DFT results

crystal  space group  system  functional  result  experimental value
strontium aluminum oxide Sr3Al2O6  I4/mmm  (0 0 1)-oriented surface  the study of adsorption in HSE06 (starting from r2SCAN's structures)  adsorption energy E_ads of H2O calculated with the HSE06 hybrid functional -0.67 eV  -
cobalt nickel silicide CoNi7Si8  P-1  (0 1 -2)-oriented surface, no spin  r²SCAN  WF 4.62 eV  -
Na3Ca3AlP4  P63mc  Zn on Al's site  the study of a defect (r2SCAN, against HSE06's band edges)  mid-gap defect formation energy in the most favourable chemical-potential limit 0.08 eV  -
tantalum niobium sulfide Ta3NbS6  P6322  -  r²SCAN  magnetic moment 0.00 μB/atom  -
KNbO3  R-3  -  HSE  average volume per atom 15.2 Å³/atom  KNbO3 (P4mm): volume 12.98 Å³/atom (diffraction)
thorium aluminum silicide Th2Al3Si  P6/mmm  (11-20)-oriented surface  r²SCAN  surface energy 1.27 J/m2  -
terbium bismuth selenide TbBiSe3  Pnma  neutral Se vacancy, Se-rich  r2SCAN+rVV10  formation energy 2.13 eV  -
strontium zinc niobium oxide Sr3ZnNb2O9  P-3m1  (10-10)-oriented surface  r²SCAN  surface energy 1.02 J/m2  -
barium silver oxide BaAg2O2  I41/amd  -  r²SCAN  crystal elongation from the Wulff construction 1.17; flatness of the Wulff polyhedron 1; Wulff area fraction of the main facet family 51 %; weighted surface energy γ̄ (Wulff shape) 0.64 J/m2; E_form (5 nm NP) -1.180 eV/atom; sphericity (Wulff construction) 0.90  -
intermetallic BaZnBi2  I4/mmm  face: (0 0 1)  r2SCAN+rVV10  area fraction of {001} facets in the Wulff shape 1 %  -
barium aluminum antimonide Ba3AlSb3  Cmce  (1 0 0)-oriented surface  r2SCAN+rVV10  surface energy 0.43 J/m2  -
GaCdON  Pca21  -  r2SCAN+rVV10 for the defects, against the other code's G0W0 band edges  p-type pinning level above the G0W0 valence band edge 2.09 eV; depth of the n-type pinning level below the G₀W₀ quasiparticle CBM -1.35 eV  -
rubidium aluminum oxide Rb3AlO3  C2/m  -  r²SCAN  calculated density 4.04 g/cm^3; formation energy with respect to competing phases -62 meV per atom; atomisation energy per atom 4.15 eV/atom  -
yttrium platinum selenide Y2PtSe  Cmcm  (0 1 0)-oriented surface  r2SCAN+rVV10  WF 3.10 eV  -
olivine-type Mg2SiS4  -  no spin  r2SCAN+rVV10  calculated density 2.46 g/cm^3; atomisation energy per atom 4.30 eV/atom  -
Pd3CdPbS2  R-3m  -  r²SCAN  average volume per atom 19.8 Å³/atom  -
PbTe8Se7O32  P1  -  r2SCANh  enthalpy of formation -0.87 eV/atom  -
thortveitite-type Sc2Ge2O7  C2/m  -  an optimally tuned hybrid with spin-orbit coupling  computed band gap Eg 7.61 eV  -
intermetallic Sc3Tc  P63/mmc  -  r2SCAN+rVV10  calculated density 4.89 g/cm^3; formation energy with respect to competing phases 130 meV per atom; atomisation energy per atom 4.85 eV/atom; DOS at EF 0.63 per eV per atom  -
barium lanthanum zinc oxide BaLa2ZnO5  I4/mcm  -  PBEsol, at the ground state's structure  predicted Ce³⁺ 5d level position below the host CBM 0.10 eV  -
calcium iridium germanide Ca3Ir4Ge4  I-43m  (1 1 1)-oriented surface  r²SCAN  surface energy 1.40 J/m2  -
ZnCdSi2P4  I-4  -  HSE06 with spin-orbit coupling  minimum direct gap minus fundamental gap from HSE06 with spin-orbit coupling 0.00 eV; spin–orbit lowering of the HSE06 gap Eg 0.01 eV  -
beta-PtO2  Pnnm  no spin  r2SCAN+U+rVV10  calculated density 11.84 g/cm^3  PtO2 (phase not stated): density 10200 kg/m³ (298 K)
KSbS2  C2/c  -  HISS  HISS-predicted energy gap 2.52 eV; computed difference between the lowest direct and fundamental band gaps (E_dir − Eg) in HISS 0.03 eV  band gap 1.67 eV (polycrystal, 300 K, database entry flagged as not calculated)